HfSiC2 [P-4m2, No. 115] by r2SCAN+rVV10 (remark: without LO-TO splitting) → maximum zone-center phonon frequency (no LO-TO splitting) 775 cm^-1
RhAuCd4 [I422] by LDA → electronic density of states near the Fermi level (within about 0.2 eV) 0.217 states/eV per atom
Li3VGa2As3 [C2/c] by GGA-PBE → total magnetic moment per atom 0.30 μB per atom
Ni2GeSi [Pmn21, No. 31], cell parameters taken from Pd2GeSi by GGA-PBEsol → electronic density of states near the Fermi level (within about 0.2 eV) 0.415 states/eV per atom
δ-tungsten mononitride by r²SCAN → volumetric mass density 16.03 g/cm3, mean nearest-neighbour distance 2.196 Å, lattice constant a 2.857 Å, c-axis lattice parameter 2.900 Å, d_min(W–any atom) 2.196 Å; vs expt.: density = 15940 kg/m³ (hexagonal), a = 2.893, c = 2.826 Å (hexagonal, WC type (Bh), possibly oxygen-containing)
Y2BiO2 [I4/mmm], +0.75% biaxial strain in the (001) plane by GGA-PBEsol (remark: without LO-TO splitting) → maximum zone-center phonon frequency (no LO-TO splitting) 525 cm^-1
Ti3C2Si MAX phase by GGA-PBEsol → elastic stiffness constant C33 370.1 GPa, elastic stiffness constant C44 167.3 GPa, Hill-averaged Poisson ratio 0.195, longitudinal sound velocity vl (polycrystalline) 9.284 km/s, isotropic aggregate VS 5.715 km/s, Debye temperature (elastic) 826.0 K; vs expt.: Poisson's ratio = 0.2 (298 K), longitudinal speed of sound = 9.19 km/s (at room temperature, by resonant ultrasound spectroscopy, on a polycrystal), transverse speed of sound = 5570 m/s (312 MAX phase), Debye temperature = 813 K (312 MAX phase, from elastic constants)
GaInCu2O4 [P-3m1, No. 164], +1.2% uniaxial deformation along [1-100] by GGA-PBEsol → theoretical lowest direct band-gap energy E_dir 0.964 eV
tantalum nitride [P63/mmc, No. 194] by r2SCAN+SOC → electronic density of states near the Fermi level (within about 0.2 eV) 0.143 states/eV per atom
Al6Cu4IrRu [P2/m, No. 10] by SevenNet-0 (machine-learned potential) (remark: without LO-TO splitting) → maximum zone-center phonon frequency (no LO-TO splitting) 434 cm^-1
Sc3GaIn4N8 [P3m1, No. 156] by PET-OMAD-S (machine-learned potential) → formation energy -0.72 eV/atom
MnCoTe2 [Pmma], -3% biaxial strain in the (001) plane, other dimensions held by AM05 → total magnetic moment per atom 0.49 μB per atom
2H graphite (carbon), -0.5% (0001) biaxial strain by r2SCAN+rVV10 → lattice constant a 2.445 Å, c-axis lattice parameter 6.664 Å, volumetric mass density 2.312 g/cm3, mean nearest-neighbour distance 1.412 Å, shortest C–X distance (X in the first shell) 1.412 Å, first-shell C bond distance (max.) 1.412 Å; vs expt.: unstrained C (graphite, P63/mmc): a = 2.46, c = 6.73 Å; unstrained C (hexagonal diamond (lonsdaleite, 2H), P63/mmc): density = 3.52 g/cm³ (theoretical density from lattice constants)
IrCo [R-3m], +1.6% uniaxial strain along [11-20], other dimensions held by AM05 (remark: not the ground state) → total magnetic moment per atom 0.75 μB per atom
NbHfSr2O6 [P4/mmm, No. 123] by GGA-PBEsol → mean atomic volume 13.4 Å^3/atom
CuPt5Mn6 [Pmmm, No. 47], -2.4% (010) biaxial strain by GGA-PBE → total magnetic moment per atom 2.09 μB per atom